CaSnSiO5 [C2/c] was studied in DD-r2SCANH with spin-orbit coupling, where its theoretical band gap equals 7.1 eV.
Experimentally, BaO (Fm-3m) has a band gap of 4.2 eV (single crystal). tetragonal BaO (barium monoxide) [P4/nmm] was studied in HSE06, where its theoretical band gap equals 4.8 eV.
hexagonal IrCd5 [P-62m] was studied in r²SCAN, where its theoretical band gap equals 0.0 eV.
PdO2 [P42/mnm] was studied in r²SCAN, where its theoretical band gap equals 0.0 eV.
trigonal Li6HfTi2N6 [P-3] was studied in HSE06, where its theoretical band gap equals 2.6 eV.
Within r2SCAN+rVV10, orthorhombic RbLiCl2 [Cmcm] is found to have a theoretical band gap of 5.9 eV.
hexagonal RbLiPb2Te3 [P-6m2] was studied in HSE06, where its theoretical band gap equals 1.6 eV.
orthorhombic zinc dichloride was studied in DD-r2SCANH with spin-orbit coupling, where its theoretical band gap equals 7.3 eV.
Within HSE06, cubic Ca3Sc2Ti3O12 [Ia-3d] is found to have a theoretical band gap of 5.8 eV.
Within HSE06, orthorhombic SrBr2 (strontium dibromide) [Pnma] is found to have a theoretical band gap of 5.6 eV.
Experimentally, WS2 (P63/mmc) has a band gap of 1.3 eV (approximate). Within r2SCAN+rVV10, WS2 [Pnnm] is found to have a theoretical band gap of 0.0 eV.
Measurements on Sr2Sb2O2Se3 (P21/c) find an optical gap of 1.72 eV (at an unstated temperature, by diffuse reflectance, on a powder). monoclinic Sr2Sb2O2Se3 [C2/m] was studied in G0W0 with spin-orbit coupling, where its theoretical band gap equals 1.4 eV.
triclinic SiClF2 [P-1] was studied in HSE06, where its theoretical band gap equals 2.9 eV.
In experiments on SbI3 (R-3), the band gap is 2.3 eV. SbI3 [C2/m] was studied in HSE06, where its theoretical band gap equals 2.2 eV.
cubic Na7LiO4 [P-43m] was studied in GW (G₀W₀@r2SCAN), where its theoretical band gap equals 4.9 eV.
In the lab, NaInS2 (R-3m) shows a band gap of 2.3 eV. Within GW (G₀W₀@r2SCAN), rhombohedral NaInS2 [R-3m] is found to have a theoretical band gap of 3.3 eV.
Within HSE06, rhombohedral GaSn2TaO6 [R3] is found to have a theoretical band gap of 3.5 eV.
BaBr2Cl4 [P2/m] was studied in r²SCAN, where its theoretical band gap equals 2.0 eV.
Experimentally, Sr2TiO4 (I4/mmm) has a band gap of 3.5 eV (powder, UV-Vis against BaSO4). Ruddlesden-Popper Sr2TiO4 [I4/mmm] was studied in HSE06, where its theoretical band gap equals 3.5 eV.
Within PBEsol, tetragonal BaGa2O4 (barium gallate) [I-4] is found to have a theoretical band gap of 3.3 eV.
Within r2SCAN+rVV10, CsPd3Bi3 [P63/m] is found to have a theoretical band gap of 0.0 eV.
Ruddlesden-Popper Sr2HfO4 [I4/mmm] was studied in HSE06, where its theoretical band gap equals 5.3 eV.
Within HSE06+D3, tetragonal KSb4F13 [I4/m] is found to have a theoretical band gap of 6.1 eV.
orthorhombic NaLiZnSe2 [Amm2] was studied in DD-r2SCANH with spin-orbit coupling, where its theoretical band gap equals 3.3 eV.